{"compound": "monoclinic BiBr₅Sr₄", "space_group": "C2/m, No. 12", "method": "DFT (PBEsol)", "cell volume per atom [Å³ per atom]": 37.6}
{"compound": "trigonal C₂GeNb", "space_group": "P3m1, No. 156", "system": "(0001)-plane biaxial strain: -1%", "method": "r2SCAN meta-GGA", "cell volume per atom [Å³ per atom]": 13.0}
{"compound": "tetragonal BiLa", "space_group": "P4/mmm, No. 123", "system": "at 4.5 gigapascals", "method": "DFT (PBEsol)", "cell volume per atom [Å³ per atom]": 28.9}
{"compound": "hexagonal HgKRbSb", "space_group": "P6₃mc, No. 186", "method": "PET-OMAD-S (machine-learned potential)", "cell volume per atom [Å³ per atom]": 36.4}
{"compound": "CaTiP2O8", "space_group": "C2/m", "system": "+3.6% biaxial strain in the (100) plane", "method": "SevenNet-l3i5 (machine-learned potential)", "cell volume per atom [Å³ per atom]": 13.4}
{"compound": "orthorhombic Mn₂PdPt", "space_group": "Pmmm, No. 47", "method": "PET-OMat-S (machine-learned potential)", "remark": "not the ground state", "cell volume per atom [Å³ per atom]": 15.1}
{"compound": "NbTe2", "space_group": "P63/mmc", "method": "rev-vdW-DF2", "cell volume per atom [Å³ per atom]": 26.4, "measured": "NbTe2 (C2/m): volume 26.20 Å³/atom (diffraction)"}
{"compound": "monoclinic BiClSe", "space_group": "P2₁/m, No. 11", "method": "SevenNet-0+D3(BJ) (machine-learned potential)", "remark": "doubtful: it relaxed to a cell whose proportions differ from the given one's by over 8%", "cell volume per atom [Å³ per atom]": 29.0}
{"compound": "monoclinic Cd₂HfN₄Zr", "space_group": "P2/m, No. 10", "method": "r2SCAN meta-GGA", "cell volume per atom [Å³ per atom]": 12.8}
{"compound": "cubic PuRh₃", "space_group": "Pm-3m, No. 221", "system": "(111)-plane biaxial strain: +1.2%", "method": "r2SCAN+SOC", "cell volume per atom [Å³ per atom]": 15.9, "measured": "unstrained PuRh3 (Pm-3m): volume 16.11 Å³/atom (diffraction)"}
{"compound": "tetragonal AuMo₂", "space_group": "I4/mmm, No. 139", "method": "PET-OMAD-S (machine-learned potential)", "cell volume per atom [Å³ per atom]": 15.7}
{"compound": "orthorhombic CO₂", "space_group": "Cmce, No. 64", "system": "at 0.5 gigapascals", "method": "r2SCAN+rVV10", "remark": "doubtful", "cell volume per atom [Å³ per atom]": 13.0, "measured": "CO2 (Pa-3) at ambient pressure: volume 14.82 Å³/atom (150 K, diffraction)"}